Task: estimate the PBEsol result for orthorhombic Ag$_{3}$Sn (-0.8% biaxial strain parallel to (001)).
Answer: atomic volume 18.0 Å³ per atom
Experimentally, unstrained Ag3Sn (Pmmn) has a volume of 18.49 Å³/atom (diffraction).

Q: What does Stillinger-Weber (force field) give for Cd$_{3}$HgZn$_{2}$Te$_{6}$ (space group P3m1, trigonal)?
A: The atomic volume is 31.9 Å³ per atom.

Q: What does PET-OMAD-S (machine-learned potential) give for Li$_{2}$AgAl (space group F$\bar{4}$3m, cubic)?
A: The atomic volume is 15.1 Å³ per atom.
In the lab, it shows a volume of 16.00 Å³/atom (diffraction).

Task: estimate the WC result for LiNbO2 (space group P63/mmc) (-0.5% biaxial strain in the (0001) plane).
Answer: atomic volume 9.4 Å³ per atom
Experiment gives unstrained LiNbO2 (P63/mmc) a volume of 9.66 Å³/atom (diffraction).

Q: What does CHGNet 0.3.0 (machine-learned potential) give for B2 ScRu (+0.75% biaxial strain parallel to (001))?
A: The atomic volume is 16.6 Å³ per atom.
In experiments on unstrained ScRu (Pm-3m), the volume is 16.43 Å³/atom (diffraction).

Task: estimate the PBEsol result for geikielite (MgTiO3) (space group R-3).
Answer: atomic volume 10.2 Å³ per atom
In experiments on it, the volume is 10.25 Å³/atom (diffraction).

Q: What does PET-OMat-S (machine-learned potential) give for CoCuSnBi (space group P3m1, trigonal)?
A: The atomic volume is 19.2 Å³ per atom.

Task: estimate the PBE result for GeBiGaS4 (space group I-4m2).
Answer: atomic volume 22.4 Å³ per atom

Q: What does PET-OMat-S (machine-learned potential) give for B2 NiMn (space group Pm$\bar{3}$m, cubic)?
A: The atomic volume is 12.4 Å³ per atom.
When it is measured, the volume is 13.23 Å³/atom (diffraction).

Q: What does PBE give for hcp lithium metal (space group P6$_{3}$/mmc, hexagonal) (+1% strain applied along the [11$\bar{2}$0] axis)?
A: The atomic volume is 20.1 Å³ per atom.
Experiment gives unstrained Li (P63/mmc) a volume of 21.34 Å³/atom (78 K, diffraction).

Q: What does LDA give for Mg4As2Se (space group P4/mmm)?
A: The atomic volume is 21.9 Å³ per atom.

Q: What does PBEsol give for InGa2P3 (space group P3m1) (+1% biaxial strain in the (0001) plane)?
A: The atomic volume is 22.1 Å³ per atom.